- CdPSe3 (R-3): optB88-vdW average volume per atom 24.9 A^3/atom
- Ba2SrSn3O9 (P-3m1): r²SCAN alloy formation enthalpy from the Pm-3m parent compounds BaSnO₃ and SrSnO₃ 1.665 meV per atom
- CSi4 (C2/m): PBE E_form 0.35 eV per atom
- Cs₂HgO₂(1 1 0) slab (I4/mmm), 9.6 Å thick layer: PBE mean distance to the closest neighbouring atom 2.339 Å, extent of the slab's atomic coordinates along the surface normal 6.382 Å, minimum atomic pair distance r_min 1.988 Å
- TaNbC2 (P-6m2), (11-20) surface, 9.1 Å film: PBE (remark: doubtful: it includes the strain energy of another functional's geometry) specific surface energy 2.49 J m⁻²
- ZrTiO4 (C2/m), (110) surface, 7.4 Å film: LDA calculated energy band gap 3.20 eV [measured: bulk ZrTiO4 (alloy, Pbcn): band gap 3.65 eV (diffuse reflectance at room temperature)]
- η-Hf₃N₂(11-20) slab, 6.4 Å thick layer: PET-MAD-S 1.6 (machine-learned potential) specific surface energy 2.57 J m⁻²
- CaCdS₂O₈(0 1 0) slab (Amm2), 6.9 Å thick layer: PBEsol conduction band minimum below the vacuum level 3.75 eV
- ordered W₀.₅Mo₁.₅N(0 1 0) slab (Imm2), 4.2 Å thick layer: PBE specific surface energy 1.95 J m⁻²
- Bi8TeSe5 (P2/m): GFN1-xTB (tight binding) B_0 75 GPa
- ordered GaAs₀.₅Sb₀.₅(11-20) slab (P3m1), 8.5 Å thick layer: HSE06 ionization energy 5.30 eV
- BaSnPCl (R3m): HSE06 calculated energy band gap 1.57 eV
- Cd2HgTe3 (I-4m2): WC calculated energy band gap 0.00 eV
- Ni₃Cu₂Al₅(1 1 0) slab (P4/mmm), 4.1 Å thick layer: PBE specific surface energy 1.36 J m⁻²
- GdN(0 0 1) slab (Fm-3m), 9.8 Å thick layer: PBEsol workfunction 2.74 eV
- Ti₃VO₈ (Cmmm): r²SCAN maximum spin magnetic moment on a single atom 0.765 μ_B
- tetragonal PbTiO₃ (P4mm), substitutional indium on the lead site (InPb), 1/6 substitution: PET-OMat-S+D3(BJ) (machine-learned potential) substitution energy 0.97 eV
- Si₃GeSn₂ (P3m1): PET-OMAD-S (machine-learned potential) E_form 0.11 eV per atom
- Mn5Si3-type Nb₅Si₃, neutral niobium vacancy (VNb) (15-fold site), niobium-rich, 32 atoms/cell: PBE formation enthalpy 2.92 eV
- ordered Mg₀.₅Zn₀.₅O (Pmmn): PBEsol E_form -2.11 eV per atom
- InSbTe₃ (R3m), two-dimensional crystal, number of layers: 1: PBE+D3(BJ) cleavage energy 0.46 J m⁻²
- ordered HfSSe₀.₅Te₀.₅ (Pm): PBE+D3(BJ) calculated energy band gap 0.00 eV
- collapsed tetragonal CaFe₂As₂(1 0 1) slab (I4/mmm), 7.3 Å thick layer: PBE (remark: doubtful) workfunction 4.56 eV [measured: CaFe2As2 (122-type iron arsenide, I4/mmm): work function 2.7 eV ((001) face, photoemission spectroscopy)]
- IrSi (P2₁3): r²SCAN (remark: doubtful: it includes the strain energy of another functional's geometry) E_form -0.60 eV per atom [measured: IrSi (Pnma): formation enthalpy -0.6675 eV/atom (powder, high-temperature direct synthesis calorimetry)]
- RbAsF6 (R-3), (11-20) surface, 3.9 Å film: PBE conduction band minimum below the vacuum level 3.81 eV
- Si5Ge2C (P-42m): PBEsol polycrystalline longitudinal elastic wave velocity v_l 7.399 km s⁻¹, v_t (polycrystal) 4.343 km s⁻¹, Debye temperature Θ_D from the average sound velocity 550.4 K
- monoclinic LiBO₂, substitutional nitrogen on the oxygen site (NO) (4-fold site), 1/16 substitution: PBEsol total spin moment per cell 1 μ_B, maximum spin magnetic moment on a single atom 0.574 μ_B
- cotunnite-type CaH₂, substitutional yttrium on the calcium site (YCa), 1/8 substitution: PBE substitution energy 0.47 eV
- Au (Im-3m), neutral H interstitial, 32-atom cell, from the pure elements: PBE formation enthalpy 0.89 eV
- LaCu₂Ge₂(1 0 0) slab (I4/mmm), 8.4 Å thick layer: PBE workfunction 3.89 eV
- NdLaBr4 (C2/m), sheet, 1 layer: PBE+D3(BJ) maximum spin magnetic moment on a single atom 3.460 μ_B
- ordered AlP₀.₅As₀.₅ (R3m), substitutional tin on the aluminum site (SnAl) (next to 3 As and 1 P), 1/14 substitution: PBE (remark: doubtful: it includes the strain energy of another functional's geometry) substitution energy 2.01 eV